First-principles data

MACE-MPA-0 (machine-learned potential) predicts that lead metastannate (Pca21, no. 29) has a volume of 16 Å³/atom. Experiment gives PbSnO3 (Fd-3m) a volume of 15.39 Å³/atom (diffraction).
bond-order (force field) predicts that Cd3SeTe2 (P3m1, no. 156) (uniaxial strain ε = +2% along [0001]) has a volume of 32 Å³/atom.
PBEsol gives Zn2MgO3 (P3m1, no. 156) (P3m1 atomic arrangement with 17% mixed pairs) a volume of 12 Å³/atom.
GFN1-xTB (tight binding) predicts that Al4PAs2Sb (Cm) has a volume of 22 Å³/atom.
LDA predicts that Mo3NbS8 (Imm2, no. 44) (uniaxial strain ε = -1.6% along [100]) has a volume of 17 Å³/atom.
PBEsol gives Th2Sb2SeO (P21/m, no. 11) (at a pressure of 3 GPa) a volume of 24 Å³/atom.
PBE gives fcc metallic silver a volume of 18 Å³/atom. Measurements on it find a volume of 17.05 Å³/atom (293 K, diffraction).
PBE predicts that γ-iron(II) orthosilicate has a volume of 10 Å³/atom. Measurements on it find a volume of 9.98 Å³/atom (296 K, diffraction).
PBEsol predicts that AlGaIn2Sb4 (R3m, no. 160) has a volume of 32 Å³/atom.
PBE gives TiTaRu2 (P4/mmm) a volume of 15 Å³/atom.
r²SCAN+rVV10 predicts that GaInSe2 (R3m, no. 160) has a volume of 27 Å³/atom.
PET-OMat-S (machine-learned potential) gives AlSc2N3 (Immm) a volume of 11 Å³/atom.
PET-OMAD-S (machine-learned potential) predicts that SiSe2 (Pa-3) has a volume of 19 Å³/atom. Experiment gives SiSe2 (Ibam) a volume of 28.28 Å³/atom (diffraction).
PET-OMat-S (machine-learned potential) gives Pb3Ge3WO12 (R3) a volume of 18 Å³/atom.
r2SCAN gives stannite SnCdAg2S4 a volume of 25 Å³/atom.
SevenNet-0 (machine-learned potential) gives PdSmCd (P-62m, no. 189) a volume of 23 Å³/atom.